First-principles data

Calculations on orthorhombic BaAg2ZnSn (space group Imm2, orthorhombic) with r2SCAN meta-GGA yield a volume of 25 Å³/atom.
Calculations on trigonal Ca3Cu2Hg2P4 (space group P-3m1, trigonal) with PET-OMAD-S (machine-learned potential) yield an elastic constant C44 of 14.21 GPa, a Poisson's ratio (Hill average) of 0.308, a longitudinal speed of sound in a polycrystal of 4.177 km/s, a transverse speed of sound in a polycrystal of 2.199 km/s and an elastic Debye temperature of 271.5 K.
With r2SCAN meta-GGA, we obtain for monoclinic MgSn2CdTe4 (space group P2/m, monoclinic) a mean distance from the Cd site to its 6 nearest neighbours of 3.058 Å.
Calculations on GaSb (space group Pa-3) (-1.6% biaxial strain in the (111) plane) with r2SCAN meta-GGA yield a lattice constant a of 7.456 Å, a density of 6.140 g/cm³, a mean distance to the nearest neighbour of 2.622 Å, a shortest distance from Ga to its first shell of neighbours of 2.620 Å, a longest distance from Ga to its first shell of neighbours of 2.698 Å and a strain normal to the (111) plane of 0.889 %. Measurements on unstrained GaSb (zincblende, F-43m) find a density of 5610 kg/m³ (298 K).
With PET-MAD-S 1.6+D3(BJ) (machine-learned potential), we obtain for monoclinic CH8AsN3O4 (space group P2_1/c, monoclinic) (at a pressure of 8 GPa) a volume of 7 Å³/atom. Experiment gives CH8AsN3O4 (P21/c) at ambient pressure a volume of 9.58 Å³/atom (295 K, diffraction).
With r2SCAN+D3(BJ), we obtain for triclinic C10H14MgN4O8 (space group P-1, triclinic) (under biaxial strain of -0.75% in the (001) plane) a calculated smallest direct gap of 3.527 eV.
With DFT (PBEsol), we obtain for orthorhombic Bi2GeO5 (space group Cmc2_1, orthorhombic) (under biaxial strain of +2% in the (100) plane, other dimensions fixed) a mean electron mass of 0.47 m_e.
With PET-MAD-S 1.6 (machine-learned potential), we obtain for IrPd2 (space group I4/mmm) (at 4 GPa) a volume of 14 Å³/atom.
Calculations on tetragonal TaFeNi2 (space group P4/mmm, tetragonal) with DFT (PBEsol) yield a net moment of 0.2 μB/atom.
With SOGGA, we obtain for rhombohedral K3AlF6 (potassium hexafluoroaluminate) (space group R-3, rhombohedral) an energy relative to the Fm-3m structure of -14.37 meV/atom.
With r2SCAN+rVV10, we obtain for hexagonal SnO (tin monoxide) (space group P6_3mc, hexagonal) a volume of 19 Å³/atom. When SnO (P4/nmm) is measured, the volume is 18.13 Å³/atom (296 K, diffraction).
With DFT (PBEsol), we obtain for monoclinic La6Sb3PSe2 (space group C2/m, monoclinic) a lowest optical phonon at the zone centre (negative if imaginary) of 51.35 cm⁻¹.